First-principles data

Q: What does GGA-PBEsol give for WC-type niobium mononitride (space group P6̄m2) (+2% biaxial strain in the (0001) plane)?
A: The atomic volume is 11.0 Å^3/atom.
Experiment gives unstrained NbN (P-6m2) a volume of 10.44 Å³/atom (diffraction).